First-principles data

VCuRb2S4 (Fddd) was studied in rVV10, where its volume equals 26.3 Å³ per atom. Experiment gives it a volume of 26.55 Å³/atom (293 K, diffraction).
Within RPBE, SbAs (R3m) is found to have a lattice constant a of 4.111 Å and a lattice constant c of 11.646 Å. In experiments on it, a = 4.066, c = 10.889 Å (single crystal, 295 K, single-crystal X-ray diffraction).
GdPt (Pnma) was studied in r2SCAN+D4, where its energy of formation equals -1.27 eV per atom. When it is measured, the formation enthalpy is -218.6 kJ/mol (powder, direct synthesis calorimetry).
Within revPBE+D3, ScSI (Pmmn) (remark: it relaxed far from the starting structure) is found to have a volume of 27.7 Å³ per atom.
Within r2SCAN+D3, Ba6Ge25 clathrate is found to have a lattice constant a of 14.543 Å. Experimentally, it has a = 14.563 Å (298 K, XRD).
C (Fd-3m) was studied in r2SCAN, where its volume equals 5.6 Å³ per atom. In the lab, it shows a volume of 5.67 Å³/atom (323 K, diffraction).
HfB2O5 (P21/c) was studied in PBE0, where its bulk modulus equals 241 GPa. When it is measured, the bulk modulus is 223 GPa (single crystal, synchrotron single-crystal X-ray diffraction in a diamond anvil cell).
Within r2SCAN, AlScO3 perovskite (Pnma) is found to have an elastic constant C33 of 414 GPa, an elastic constant C44 of 127 GPa and an elastic constant C66 of 168 GPa.
Within MS2, YbCl2 (Pbca) is found to have a theoretical band gap of 1.02 eV.
Within B3LYP, AlO(OH) (Pmn21) is found to have a bulk modulus of 139 GPa. When AlO(OH) (Pmn21) is measured, the bulk modulus is 162.9 GPa (single crystal, Brillouin scattering).
Within PBE0, α-GeSe (based on the r²SCAN-rVV10 crystal structure) is found to have a theoretical band gap of 2.00 eV. In the lab, it shows a band gap of 1.2 eV (optical).
Within vdW-DF2, rock salt EuSe is found to have a bulk modulus of 40 GPa. As measured, EuSe (Fm-3m) has a bulk modulus of 53 GPa (cubic).